DFT results

Formula	Space group	measured	Method	Mean atomic volume [Å³ per atom]
UTaB4	P6/mmm	-	r2SCAN	10.1
Cs2MoO4	Fddd	Cs2MoO4 (Pnma): volume 23.15 Å³/atom (diffraction)	HSE06	25.5
GaBr	Cmcm	-	r²SCAN+rVV10	26.4
MgCo6Ge6	P6/mmm	volume 13.27 Å³/atom (diffraction)	r2SCAN	12.8
KLa2FeO4	P-6m2	-	r²SCAN+U	18.6
K2Fe2O5	C2/m	-	r2SCAN	13.8
cristobalite-type GeO2	P41212	GeO2 (P42/mnm): volume 9.26 Å³/atom (diffraction)	PBE	15.8
La4O4Se3	C2/m	La4O4Se3 (Amm2): volume 21.19 Å³/atom (diffraction)	r²SCAN+rVV10	20.8
NbOs2	Cmcm	-	r2SCAN	15.4
TlVCl3	P63/mmc	-	PBE	25.9
Lu2Cr2O7	I41/a	-	r²SCAN+U	10.8
AgBiSnSe3	P3m1	-	r²SCAN+rVV10	25.4
Li4Fe3F12	R-3	-	r²SCAN+U	10.3
Gd2AuON	P3m1	-	r2SCAN	19.1
MoN	P63/mmc	MoN (P63mc): volume 10.01 Å³/atom (diffraction)	r2SCAN	10.0
Sr3Fe2TeO9	P-3m1	-	r²SCAN+U	12.4
ScHf2TiN5	Cm	-	r2SCAN	12.7
ε-CoSi	-	-	LDA	10.3
NiMn2O4	Fdd2	NiMn2O4 (Fd-3m): volume 10.77 Å³/atom (diffraction)	r²SCAN+U	10.8
LiFe4PdO8	C2/m	-	r²SCAN+U	10.6
MnSO4	I41/a	MnSO4 (Cmcm): volume 12.09 Å³/atom (diffraction)	r²SCAN+U	10.8
RbXeF5	Cmc21	-	r2SCAN	21.4
TaMo2N3	Pmn21	-	PBE	10.4
alpha-Li3BO3	-	volume 8.74 Å³/atom (diffraction)	r²SCAN+rVV10	8.5
LiZnBO3	P-1	-	r2SCAN	9.9
Li4CoTeO6	C2	-	r²SCAN+U	9.3
NOCl	Pnma	-	HSE06+D3	20.2
Rb2LiAlF6	Fm-3m	-	r2SCAN	13.2
Eu2ReH7	Fmm2	-	r2SCAN	11.7
La5MgPdSi3	Imm2	-	r2SCAN	26.9
WMoF6	Fm-3m	-	r²SCAN+U	17.5
Hf2Ir6B7	P-3	-	PBE	11.5